Computed values

1. CuGeAsSe (#160): GGA-PBEsol frequency of the lowest Γ-point optical mode (negative values denote imaginary frequencies) 52.42 1/cm
2. B19 VPt (Pmma), +1.6% uniaxial strain along [010], other dimensions held: r²SCAN frequency of the lowest Γ-point optical mode (negative values denote imaginary frequencies) 65.16 1/cm
3. Ir4Cu3 (R3), at 10 GPa: r²SCAN frequency of the lowest Γ-point optical mode (negative values denote imaginary frequencies) 107.0 1/cm
4. ordered CdSnS1.5Se0.5 (#8): SevenNet-l3i5 (machine-learned potential) frequency of the lowest Γ-point optical mode (negative values denote imaginary frequencies) -27.38 1/cm
5. sodium aluminate (#92): GGA-PBEsol frequency of the lowest Γ-point optical mode (negative values denote imaginary frequencies) 58.59 1/cm, average κL at 300 K 4.656 W m-1 K-1, lattice thermal conductivity perpendicular to the c axis at 300 K 4.055 W m-1 K-1, phonon thermal conductivity along the c-axis at 300 K 5.857 W m-1 K-1, average lattice thermal conductivity of the isotopically pure crystal at 300 K 4.657 W m-1 K-1
6. B2NP (#160), biaxially strained by +0.75% in the (0001) plane: SevenNet-l3i5 (machine-learned potential) frequency of the lowest Γ-point optical mode (negative values denote imaginary frequencies) 178.6 1/cm
7. CsBeP (#129): r²SCAN frequency of the lowest Γ-point optical mode (negative values denote imaginary frequencies) 55.35 1/cm, average κL at 300 K 6.113 W m-1 K-1, lattice thermal conductivity perpendicular to the c axis at 300 K 9.020 W m-1 K-1, phonon thermal conductivity along the c-axis at 300 K 0.299 W m-1 K-1, average lattice thermal conductivity of the isotopically pure crystal at 300 K 6.113 W m-1 K-1
8. CdZn2S3 (#156), pressure: 1.5 GPa: PET-OMat-S (machine-learned potential) frequency of the lowest Γ-point optical mode (negative values denote imaginary frequencies) 46.72 1/cm
9. TiCu2Al (#225), ε_biax = +1.6% in the (001) plane, all other strains zero: HISS frequency of the lowest Γ-point optical mode (negative values denote imaginary frequencies) 140.5 1/cm
10. LaIrZn (#187), uniaxial strain ∥ [1-100]: +0.8%: rev-vdW-DF2 frequency of the lowest Γ-point optical mode (negative values denote imaginary frequencies) 60.02 1/cm
11. NbIrGe (P-6m2): HSE frequency of the lowest Γ-point optical mode (negative values denote imaginary frequencies) 114.5 1/cm
12. Y2InSbO7 (#40): MACE-MPA-0 (machine-learned potential) frequency of the lowest Γ-point optical mode (negative values denote imaginary frequencies) 85.19 1/cm
13. Ag2CuSbTe4 (#121), uniaxial strain ∥ [100]: -1%: GGA-PBEsol frequency of the lowest Γ-point optical mode (negative values denote imaginary frequencies) 37.14 1/cm
14. BaCo2F6 (#162), uniaxial strain ∥ [11-20]: +0.8%: HSE frequency of the lowest Γ-point optical mode (negative values denote imaginary frequencies) 82.73 1/cm
15. ZnIn4N4S (#160), biaxially strained by +1% in the (0001) plane: GGA-PBEsol frequency of the lowest Γ-point optical mode (negative values denote imaginary frequencies) 43.00 1/cm
16. α-germanium nitride, uniaxial strain ∥ [11-20]: +1.2%: GGA-PBEsol frequency of the lowest Γ-point optical mode (negative values denote imaginary frequencies) 111.5 1/cm, average ε∞ 5.218, orientationally averaged refractive index in the long-wavelength limit 2.284; vs lab value: unstrained Ge3N4 (Fd-3m): refractive index = 2.4 (Brillouin scattering combined with laser ultrasonics)